First-principles data

anhydrite (CaSO4), +0.5% isotropic strain within the (100) plane / GGA-PBEsol (remark: without LO-TO splitting) / highest-frequency Γ mode without LO–TO splitting 1100 cm-1 [measured: unstrained CaSO4 (Cmcm): highest zone-centre phonon 1160 cm⁻¹ (Raman)]
ordered Ge0.25Si0.75O2 in P2/m, +2% isotropic strain within the (010) plane / GGA-PBEsol / me* 0.44 m₀
Sn2GeSiO8 in Cmm2, under uniaxial strain of -4.5% in the [001] direction, other dimensions fixed / GGA-PBEsol / theoretical lowest direct bandgap 2.108 eV
Be3Ti in R-3m / GGA-PBEsol / N(E) within ~0.4 eV of EF 0.530 states/eV per atom / spin polarisation in the vicinity of the Fermi level -8.09 % / highest spin moment of any atom 0.591 Bohr magnetons
Fe4Co3Ni in P4/mmm, P4/mmm order with 33% unlike pairs / RPBE (remark: doubtful: it includes the strain energy of another functional's geometry) / energy per atom referenced to the Im-3m atomic arrangement -1.771 meV/atom
fluorite ZrO2 / GW (G₀W₀@PBE) / theoretical energy gap 4.66 eV [measured: band gap 5.8 eV (cubic fluorite, indirect)]
ZrW2MoN4 in P2/m, -0.8% uniaxial strain along [100] / GGA-PBE (remark: doubtful: the k-mesh, or the interpolation on it, may be too coarse) / N(E) within ~0.2 eV of EF 0.407 states/eV per atom
ordered NiGe0.25Si0.75 in Pm, -2.4% isotropic strain within the (001) plane / GGA-PBEsol / cell length a 5.059 Å / unit-cell parameter b 3.285 Å / unit-cell edge length c 5.745 Å / D_calc 6.813 g/cm^3 / mean distance to the closest neighbouring atom 2.266 Å / min. Ni–1NN distance 2.247 Å
ScGaAl2O6 in R3 / GGA-PBE / theoretical lowest direct bandgap 4.523 eV
Y3TlZnP4 in P-43m / BLYP / theoretical lowest direct bandgap 1.877 eV
InBi2Ga3N6 in P31m / PET-OMat-S (machine-learned potential) (remark: without LO-TO splitting) / highest-frequency Γ mode without LO–TO splitting 597 cm-1
In4Ga2P3As3 in Cm, -0.5% isotropic strain within the (001) plane / GGA-PBEsol (remark: doubtful: the gap is so narrow that the bands may be inverted) / orientationally averaged effective hole mass (harmonic average) 0.056 m₀